Crystal	Space group	System	Theory	Remark	Result	measured
GeSi7	Cmm2	-	PBEsol	-	ΔHf 0.11 eV per atom	-
CsNS3	R3m	-	HSE06	doubtful: the cell may not be fully relaxed	frequency of the lowest Γ-point optical mode (negative values denote imaginary frequencies) 25.82 1/cm	-
stannous selenide	P3m1	-1.2% biaxial strain in the (0001) plane	LDA	-	density of states N(E) averaged over approximately EF ± 0.2 eV 0.078 states/eV per atom	-
Zn4S2SeTe	P3m1	-	PET-OMat-S+D3(BJ) (machine-learned potential)	-	ΔHf -0.65 eV per atom	-
intermetallic Ru3Ni2Al5	P4/mmm	-	MACE-MPA-0 (machine-learned potential)	-	ΔHf -0.68 eV per atom	-
Ba2InO3F	P4/nmm	+1% biaxial strain in the (001) plane	HSE06	-	calculated band-gap energy 3.60 eV	unstrained Ba2InO3F (P4/nmm): band gap 4.28 eV (powder, diffuse reflectance)
Zr3TiS8	R-3m	-	CAM-B3LYP	doubtful: it includes the strain energy of another functional's geometry	energy of mixing ΔE_mix (reference states: TiS2 and ZrS2, both in space group Fd-3m) 10.69 meV/atom	-
Cs6Te2SeS	P3	-	MN15-L	-	calculated band-gap energy 1.64 eV	-
rubidium sodium indium fluoride Rb2NaInF6	I4/m	+3.6% biaxial strain in the (110) plane, other dimensions held	BLYP+D3(BJ)	doubtful	strain energy per atom 11.67 meV/atom; mean in-plane stress (negative in compression) 2.876 GPa	-
cadmium magnesium sulfide CdMg6S7	R3m	-	r2SCAN	-	volume 23.1 Å³/atom	-
intermetallic Ta4Mo	R-3m	-	OFR2	-	density of states N(E) averaged over approximately EF ± 0.2 eV 1.046 states/eV per atom	-
CaMgAsO4F	C2/c	at 12 GPa	r2SCAN	-	longest Ca bond length in the first coordination shell 2.546 Å; ΔV/V0 -9.805 %	-